Calculated properties

PbFI, free-standing 2D crystal, biaxial in-plane strain ε = -0.75%; DFT-PBE (remark: without LO-TO splitting); top zone-centre optical mode 320 cm⁻¹
2H-WSe2 in P63/mmc, -2.4% biaxial strain in the (0001) plane; PBE0@PBE; theoretical minimum vertical band gap 2.902 eV; vs experimental value: WSe2 (P63/mmc): smallest direct gap = 1.69 eV (as the energy of the A exciton, extrapolated to 0 K, by reflectance contrast spectroscopy, on a flake 20 nm thick)
monoclinic AlInAsSb in Pm; DFT-r2SCAN; atomic volume 28.8 Å3/atom
hexagonal AlBN$_2$ in P$\bar{6}$2m; rev-vdW-DF2; lattice constant a 4.895 Å; c-axis lattice parameter 6.431 Å; D$_{calc}$ 2.456 g/cc; mean nearest-neighbour distance 1.557 Å
monoclinic SnHfS$_3$Se in Cm, -2% isotropic strain within the (001) plane; rev-vdW-DF2; atomic volume 22.9 Å3/atom
orthorhombic Al$_2$Ni$_2$ZrHf in Amm2, +2% isotropic strain within the (001) plane; DFT-PBEsol; D(E) averaged from about 0.4 eV below to about 0.4 eV above E$_F$ 0.541 states/eV per atom; strain-induced change in total energy 9.053 meV per atom; ⟨σ$_∥$⟩ (tension positive) 4.497 GPa
akimotoite (MgSiO$_3$), -1% isotropic strain within the (0001) plane; DFT-PBEsol; strain-induced change in total energy 3.063 meV per atom; ⟨σ$_∥$⟩ (tension positive) -5.532 GPa
tetragonal ZnSr$_2$N$_2$ in I4/mmm, +2% equibiaxial strain in (100), other strain components zero; DFT (LDA); theoretical minimum vertical band gap 0.593 eV
hexagonal Al$_5$Nb in P6$_3$22; DFT-PBEsol; E$_{form}$ -0.21 eV per atom
TiWPtAl in P4mm; DFT-PBE; D(E) averaged from about 0.2 eV below to about 0.2 eV above E$_F$ 0.797 states/eV per atom; average v$_F$ 3.388 10⁵ m/s
wurtzite AlSb; DFT-PBE; bulk modulus K 49 GPa; vs experimental value: AlSb (F-43m): bulk modulus = 58.2 GPa
orthorhombic MoIrO$_5$ in Amm2; DFT-PBEsol; lattice constant a 3.754 Å; lattice parameter b 3.905 Å; c-axis lattice parameter 12.34 Å; D$_{calc}$ 6.759 g/cc; mean nearest-neighbour distance 1.882 Å; minimum distance from Ir to its nearest neighbors 1.877 Å
tetragonal CuPtNb$_2$ in P4/mmm; DFT (LDA) (remark: doubtful: it includes the strain energy of another functional's geometry); E$_{form}$ -0.10 eV per atom
rhombohedral NbTaAg$_2$O$_6$ in R$\bar{3}$, keeping the Na$_2$TaNbO$_6$ lattice; MS2; theoretical E$_g$ 1.45 eV
tetragonal AlScN$_2$ in P4/mmm, +3% equibiaxial strain in (100), other strain components zero; DFT-r2SCAN; theoretical E$_g$ 1.12 eV
In2YAlN4 in P1; DFT (LDA); ΔE relative to the I$\bar{4}$ configuration -4.476 meV per atom
orthorhombic AgYSTe in Pmm2, +1% isotropic strain within the (001) plane; DFT (LDA); atomic volume 24.0 Å3/atom
In₂GaAlSb₄ in Pmm2, (001) plane strained biaxially by +2%; DFT-PBEsol; lattice constant a 4.564 Å; lattice parameter b 9.131 Å; c-axis lattice parameter 6.194 Å; D$_{calc}$ 5.232 g/cc; mean nearest-neighbour distance 2.727 Å; minimum distance from In to its nearest neighbors 2.816 Å
hexagonal RhRu$_3$ in P$\bar{6}$m2, -1.5% isotropic strain within the (0001) plane; DFT-PBE; atomic volume 13.6 Å3/atom
In4PAsSb2 in I-4; DFT-r2SCAN; atomic volume 30.9 Å3/atom
Zr4CN3 in R-3m, -1.2% biaxial strain in the (0001) plane; PET-OMat-S (machine-learned potential); strain-induced change in total energy 4.793 meV per atom; ⟨σ$_∥$⟩ (tension positive) -5.228 GPa
monoclinic SrSeO$_3$ in P2$_1$/m; DFT-PBE; atomic volume 16.1 Å3/atom; vs experimental value: volume = 15.29 Å³/atom (295 K, diffraction)
monoclinic CuCoTe$_3$ in C2/m, +1% isotropic strain within the (001) plane; rev-vdW-DF2; longest Co–X distance (X = first-shell neighbor) 2.594 Å; out-of-plane strain normal to (001) -1.237 %
orthorhombic Mo$_2$Se$_3$Te in Imm2, -1.5% isotropic strain within the (010) plane; r²SCAN+D3(BJ); strain-induced change in total energy 6.674 meV per atom; ⟨σ$_∥$⟩ (tension positive) -3.212 GPa